Calculated properties

formula & space group & case & functional & remark & calculated band gap [eV] & expt. \\
\hline
ordered Hf0.5Zr0.5O2 & P-4m2, tetragonal & +1.5% isotropic strain within the (001) plane & DFT-PBE & - & 4.06 & - \\
In2AlSb3 & P3m1 & - & B3LYP & - & 1.30 & - \\
titanium oxide (TiO2) & Fd-3m, cubic & - & hybrid DFT (HSE06) & - & 4.92 & TiO2 (anatase, I41/amd): band gap 3.2 eV \\
barium hafnium lead oxide (Ba2HfPbO6) & P4/mmm, tetragonal & +0.75% isotropic strain within the (001) plane & HSE06@PBE & doubtful: the step to a band edge, which was taken from another method's bands, may not hold here & 1.95 & - \\
stannite Cu2CdSnS4 & - & - & hybrid DFT (HSE06) & - & 0.94 & band gap 1.39 eV (tetragonal) \\
ordered Al0.5In1.5NAs & Pm, monoclinic & uniaxial ε_[100] = -2.25%, ε_⊥ = 0 & DFT-PBEsol & - & 0.00 & - \\
ScInGa2O6 & Cm & - & DFT-PBEsol & - & 2.35 & - \\
eta-Fe5Si3 & - & - & DFT-PBE & - & 0.00 & band gap 0 eV (metallic, no gap) \\
lead hafnium oxide (PbHfO3) & I4/m, tetragonal & - & DFT (r2SCAN) & - & 2.76 & PbHfO3 (perovskite, Pbam): band gap 3.4 eV (optical measurement) \\
barium gallium tantalum oxide (Ba2GaTaO6) & P4/mmm, tetragonal & - & DFT-PBE & - & 1.25 & - \\
ordered InP0.2As0.8 & I-4m2, tetragonal & - & hybrid DFT (HSE06) & - & 0.53 & - \\
yttrium silver gallium hydride (YAg2GaH8) & I-4, tetragonal & - & DFT (LDA) & - & 0.00 & - \\